{"compound": "La3Ge", "space_group": "I4/mmm, #139", "system": "on the lattice of La3Sn", "method": "WC", "calculated energy gap [eV]": 0.0}
{"compound": "FeSb2", "space_group": "I4/mcm", "method": "LDA (VWN)", "calculated energy gap [eV]": 0.0, "experimental value": "FeSb2 (marcasite, Pnnm): band gap 0.03 eV (single crystal, electrical resistivity)"}
{"compound": "C40 CrSi2", "space_group": "P6_222, #180", "system": "-2.4% uniaxial strain along [0001]", "method": "PBEsol", "calculated energy gap [eV]": 0.3, "experimental value": "unstrained CrSi2 (P6222): band gap 0.3 eV (approximate)"}
{"compound": "K3AuC4N4", "space_group": "R3c, #161", "method": "r²SCAN0", "calculated energy gap [eV]": 6.7}
{"compound": "Nb4W3Mo2", "space_group": "P-3m1", "method": "HISS", "calculated energy gap [eV]": 0.0}
{"compound": "Li3AgBr4", "space_group": "I-42m, #121", "method": "HSE06", "calculated energy gap [eV]": 4.5}
{"compound": "cubic BaSnO3", "space_group": "Pm-3m, #221", "method": "QSGW", "calculated energy gap [eV]": 3.8, "experimental value": "band gap 3.1 eV (perovskite)"}
{"compound": "Cu4SnSiS6", "space_group": "Cm", "system": "-3.6% biaxial strain in the (001) plane, other dimensions held", "method": "r2SCAN", "calculated energy gap [eV]": 0.7, "experimental value": "unstrained Cu2Sn0.5Si0.5S3 (alloy, Cc): band gap 1.4 eV"}
{"compound": "Y2ScInN4", "space_group": "Cmmm, #65", "method": "optB88-vdW", "calculated energy gap [eV]": 0.9}
{"compound": "AgSn", "space_group": "Cmcm, #63", "method": "HSE06", "calculated energy gap [eV]": 0.0}
{"compound": "Cd4TeSe3", "space_group": "P-43m, #215", "method": "HSE06@PBE", "calculated energy gap [eV]": 1.3}
{"compound": "CuAg", "space_group": "P6/mmm, #191", "method": "HSE06", "calculated energy gap [eV]": 0.0}